DFT results

| Crystal | Symmetry | System | experiment | Method | Theoretical smallest direct gap [eV] |
|---|---|---|---|---|---|
| wurtzite ZnTe | No. 186 | biaxially strained by +3% in the (11-20) plane, cell otherwise fixed | ZnTe (P63mc): band gap 2.3 eV (nanostructure, micro-photoluminescence of single nanowires at room temperature) | DD-RSH-CAM | 2.057 |